Simulation summary

PBE run on SnGe3(11-20) surface (space group #160), 12.7 Å film, hydrogen-capped finished: ionization potential = 4.38 eV
PBE run on thortveitite-type Cd2V2O7 finished: lattice constant a = 7.154 Å, lattice constant b = 9.174 Å, lattice constant c = 5.053 Å, density = 4.524 g/cm³, mean distance to the nearest neighbour = 1.816 Å, β of the conventional cell = 103.8 ° [experiment: a = 7.079, c = 4.976 Å (powder X-ray diffraction, on the paper's own axes)]
revPBE run on Hf7ZrC8 (space group #123) finished: density of states within about 0.4 eV of the Fermi level = 0.143 states/eV per atom
PBEsol run on α-CaF2(111) surface, 12.5 Å film finished: electron affinity = 1.29 eV
PBE run on CaMg3H8 (space group Immm) finished: hole mass (harmonic mean over directions) = 0.460 m_e, energy of mixing from MgH2 and CaH2 in the P42/mnm structure = 10.47 meV/atom
PBE run on orthorhombic WTe2, two-dimensional (2D) nanosheet, 1 layer finished: density of states within about 0.2 eV of the Fermi level = 0.169 states/eV per atom
PBEsol run on In4Te3S3 (space group #1) (remark: doubtful) finished: static dielectric constant = 13.8
HSE06@PBE run on NaTaN2(11-20) surface (space group #166), 4.7 Å film finished: theoretical band gap = 1.73 eV
PBE run on 4H-SiC(10-10) surface, 8.0 Å film, hydrogen-capped finished: surface energy relative to the bulk and H2 molecules = -0.078 J/m²
LDA run on Hg2SeTe(11-20) surface (space group #156), 4.4 Å film finished: surface energy = 0.20 J/m²
PBE run on BaPbAl4Te8 (space group #89), Va_Al (q = 0) (site 1 of 2), 28-atom cell finished: mean outward shift of the defect site's first shell of neighbours = 0.121 Å, largest shift of a host atom = 0.165 Å
PW91 run on AlBN2(11-20) surface (space group #156), 4.3 Å film finished: electron affinity = 3.12 eV
PET-OMAD-S (machine-learned potential) run on AuCu2Sn3 (space group C2/m), (110) surface, 4.1 Å film finished: surface energy = 0.80 J/m²
vdW-DF2 run on rocksalt HfC, Va_Hf (q = 0), 32-atom cell finished: density of states within about 0.4 eV of the Fermi level = 0.244 states/eV per atom
RPBE run on chalcopyrite CuAlSe2 (space group I-42d), (110) surface, 6.0 Å film (remark: doubtful: it includes the strain energy of another functional's geometry) finished: surface energy = 0.25 J/m²
PBEsol run on Pt2Bi3P (space group #4) finished: mean distance from P to its 4 nearest neighbours = 2.517 Å, mean distance from Bi to its 4 nearest neighbours = 2.813 Å
SevenNet-0 (machine-learned potential) run on HfZrCN(010) surface (space group #11), 9.7 Å film finished: surface energy = 2.53 J/m²
r2SCAN run on AuSe (space group C2/m), (010) surface, 7.5 Å film finished: work function = 5.15 eV
PBEsol run on Mg(311) surface (space group #225), 5.4 Å film finished: work function = 3.72 eV [experiment: Mg (hcp, P63/mmc): work function 3.66 eV]
r2SCAN+rVV10 run on Heusler ZrCo2Sn(110) surface, 8.8 Å film finished: net magnetic moment = 0.41 μB per atom
r2SCAN+rVV10 run on zircon-type ScPO4(110) surface, 9.3 Å film (remark: doubtful: it includes the strain energy of another functional's geometry) finished: surface energy = 1.24 J/m²
PBE run on B2PSb(11-20) surface (space group #156), 8.7 Å film finished: electron affinity = 4.49 eV
PBEsol run on Fe2S3 (space group #167) finished: lattice constant a = 5.779 Å, lattice constant c = 13.75 Å, density = 5.206 g/cm³, mean distance to the nearest neighbour = 2.217 Å, shortest distance between two atoms = 2.217 Å [experiment: Fe2S3 (phase not stated): density 4.3 g/cm³ (293 K)]
PBE run on rutile VO2 (space group #136), Bi_V, 1 in 8 finished: substitution energy = 4.60 eV